Simulation summary

According to MACE-MPA-0+D3(BJ) (machine-learned potential), α-N (Pa-3) (at 3 GPa) has a mean atomic volume of 17.2 A^3/atom.
According to DFT-HSE06, cubic Mg₆TiO₈ (Fm-3m) (uniaxial [001] strain of -0.75%) has a mean atomic volume of 9.9 A^3/atom.
According to DFT-r2SCAN, tetragonal Rb₄SSe (P4/mmm) has a mean atomic volume of 41.2 A^3/atom.
At the AM05 level, hexagonal Sr₂AgCuAs₂ (P-6m2) shows a mean atomic volume of 23.2 A^3/atom.
At the rVV10 level, monoclinic InSbSe₃ (P2₁/m) shows a mean atomic volume of 27.7 A^3/atom.
According to DFT-r2SCAN, tetragonal LaHfIr₂ (P4/mmm) has a mean atomic volume of 19.9 A^3/atom.
According to PET-OMat-S (machine-learned potential), NiRh2Al3 (P-3m1) has a mean atomic volume of 13.1 A^3/atom.
At the MACE-MPA-0 (machine-learned potential) level, triclinic AlPOTe₃ (P1) shows a mean atomic volume of 29.7 A^3/atom.
According to SevenNet-0 (machine-learned potential), orthorhombic LiInSSe (I2₁2₁2₁) has a mean atomic volume of 25.2 A^3/atom.
According to EAM (force field), Ta2TiCo9 (P-3m1) (+3% biaxial strain in the (0001) plane) has a mean atomic volume of 12.9 A^3/atom.
At the rVV10 level, monoclinic SnI₂ (C2/m) shows a mean atomic volume of 39.3 A^3/atom.
According to DFT-r2SCAN, orthorhombic Mg₂Zn₂S₃Te (Amm2) has a mean atomic volume of 23.4 A^3/atom.
According to PET-OMat-S (machine-learned potential), orthorhombic Ca₂CuBi (Immm) has a mean atomic volume of 27.1 A^3/atom.
At the DFT (LDA) level, trigonal HfSnS₃Te (P3m1) shows a mean atomic volume of 23.3 A^3/atom.
According to r²SCAN+rVV10, tetragonal Pb₂TiNbO₆ (P4/mmm) has a mean atomic volume of 12.7 A^3/atom.
At the rSCAN level, tetragonal CsLiZnSe₂ (I-4m2) shows a mean atomic volume of 26.0 A^3/atom.
At the r²SCAN+D3(BJ) level, orthorhombic La₂Se₃ (Fddd) shows a mean atomic volume of 34.6 A^3/atom.
Experimentally, Mo3Si (Pm-3n) has a volume of 14.58 Å³/atom (diffraction). At the DFT-PBEsol level, A15 Mo3Si (Pm-3n) shows a mean atomic volume of 14.4 A^3/atom.
Measurements on Bi4Se3 (R-3m) find a volume of 30.08 Å³/atom (diffraction). According to GFN1-xTB (tight binding), rhombohedral Bi₄Se₃ (R-3m) has a mean atomic volume of 27.4 A^3/atom.
At the LAK level, FeSi (Pm-3m) (+2% biaxial strain in the (111) plane) shows a mean atomic volume of 10.6 A^3/atom.
At the rVV10 level, monoclinic SiSe₂F₅ (C2/m) shows a mean atomic volume of 16.1 A^3/atom.
According to PET-MAD-S 1.6 (machine-learned potential), tetragonal Zn₂TeSe (P-4m2) has a mean atomic volume of 25.6 A^3/atom.
According to r²SCAN+D4, orthorhombic GaOCl (Pmmn) has a mean atomic volume of 16.0 A^3/atom.
According to r²SCAN+SOC, tetragonal Ba₃MgAg₂ (P4/mmm) has a mean atomic volume of 36.5 A^3/atom.